Simulation summary

Within r2SCAN, PbPt2Sr5 [I4/mcm] is found to have a formation energy of -0.78 eV per atom.
Ba3S5Ti [I4/mcm] (element: Ba) was studied in PBEsol, harmonic, where its lowest optical phonon at Γ (negative if imaginary) by PBEsol equals 45 cm⁻¹, its highest phonon at Γ without the LO shift by PBEsol equals 468 cm⁻¹, its lowest phonon among the waves that double the cell (negative if imaginary) by PBEsol equals 23 cm⁻¹, its most imaginary phonon (negative, or 0 if there is none) by PBEsol equals 0 cm⁻¹, its top of the phonon spectrum by PBEsol equals 493 cm⁻¹ and its mean phonon frequency by PBEsol equals 168 cm⁻¹.
niobium trisulfide [P2_1/m] was studied in r2SCAN+rVV10, where its formation energy equals -0.92 eV per atom.
Al2ReW [P4mm] was studied in r2SCAN, where its bulk modulus equals 220 GPa.
Within r2SCAN, B3S2Th2 [I4/mmm] is found to have a magnetic moment of 0.00 μB per atom.
Within PBEsol, Co2CsSe2 [I4/mmm] (remark: the magnetic order is undecided) is found to have a largest atomic moment of 0.75 μB, a magnetisation of 0.19 T, a size of the spin polarisation at Fermi level of 41 % and a lead of parallel spins over the best other order of 3 meV per magnetic atom. Experiment gives it an ordered moment of 0.52 μB (single crystal, for Co, SQUID-VSM magnetisation).
RbZnP3O9 [R32] was studied in DD-r2SCANH with spin-orbit coupling, where its theoretical band gap equals 9.84 eV.
LaO4 [Pcca] was studied in r2SCAN+rVV10, where its formation energy equals -1.80 eV per atom.
Within r2SCAN, NNb2Zr [P4/nmm] is found to have a volume of 15.4 Å³ per atom.
Ir5Sc4Ti4V3 [P-43m] was studied in PBE, where its density equals 9.51 g/cm³, its energy above competing phases equals 113 meV/atom, its cohesive energy equals 6.23 eV/atom and its states at Fermi level equals 0.77 per eV per atom.
Cd2O3Rb2 [P2_1/c] (start: HSE06) was studied in G₀W₀@HSE06, where its least direct gap by G0W0 from HSE06 equals 2.74 eV and its excess of the least direct gap over the band gap by G0W0 from HSE06 equals 0.00 eV.
Within r2SCAN, B4CGd2 [Immm] is found to have a largest atomic moment of 6.93 μB, a magnetisation of 0.00 T, a size of the spin polarisation at Fermi level of 0.0 % and a lead of parallel spins over the best other order of 0.0 meV per magnetic atom.
B2 indium monotelluride was studied in r2SCAN, where its magnetic moment equals 0.00 μB per atom.
AuO6Sr2Ta [I4/m] was studied in r2SCAN, where its density equals 7.88 g/cm³, its energy above competing phases equals 127 meV/atom and its cohesive energy equals 5.66 eV/atom.
Within HSE06, K5RbS3 [I-4m2] is found to have a theoretical band gap of 3.26 eV.
CsFe2Se3 [Cmcm] was studied in r2SCAN+rVV10, where its largest atomic moment equals 3.19 μB, its magnetisation equals 0.00 T and its lead of parallel spins over the best other order equals -459 meV per magnetic atom. When it is measured, the ordered moment is 1.71 μB (for Fe, at 4 K, by neutron diffraction, on a single crystal).
Within PBEsol, AsV2 [Pmmn] is found to have a magnetic moment of 0.00 μB per atom.
Within r2SCAN+U, MoP2O7 [C2] is found to have a shear modulus of 50 GPa and a Young's modulus of 134 GPa.
Within r2SCAN+rVV10, 6R-lead(II) iodide is found to have a magnetic moment of 0.00 μB per atom.
O6OsScSr2 [P2_1/m] was studied in r2SCAN, where its formation energy equals -2.75 eV per atom.
Within r2SCAN+rVV10, I4Nb2O3 [P2_1/m] is found to have a formation energy of -1.64 eV per atom.
Within r2SCAN, Mn3Rb2Se4 [Cm] is found to have a density of 4.38 g/cm³, an energy above competing phases of 32 meV/atom and a cohesive energy of 3.54 eV/atom.
BaPo2Sn [R-3m] was studied in PBE, where its theoretical least direct gap equals 0.86 eV.
Within r2SCAN, Ge3Sc5 [P6_3/mcm] is found to have a density of 4.57 g/cm³, an energy above competing phases of -107 meV/atom, a cohesive energy of 4.89 eV/atom and a states at Fermi level of 0.55 per eV per atom.
KNiIO6 [P312] was studied in r2SCAN+rVV10, where its magnetic moment equals 0.00 μB per atom.
In2HfSe4 [P3m1] was studied in r2SCAN, where its volume equals 29.1 Å³ per atom.
Within r2SCAN, tin [C222_1] is found to have a formation energy of 0.05 eV per atom. When Sn (grey, Fd-3m) is measured, the formation enthalpy is -2.09 kJ/mol (298 K, relative to white Sn).
Within r2SCAN, AgCd7Pt2 [R-3m] is found to have a formation energy of -0.18 eV per atom.
Within r2SCAN+rVV10, CsF4Sc [P4/mmm] is found to have a density of 3.86 g/cm³, an energy above competing phases of 14 meV/atom and a cohesive energy of 5.35 eV/atom.
O6Si2Ti [C2] was studied in HSE06, where its theoretical band gap equals 6.13 eV.
molybdenum tribromide [P6_3/mcm] was studied in r2SCAN+U+rVV10, where its volume equals 29.9 Å³ per atom. In experiments on MoBr3 (Pmmn), the volume is 28.70 Å³/atom (298 K, diffraction).
barium orthoborate [R-3c] was studied in HSE06, where its theoretical least direct gap equals 6.08 eV.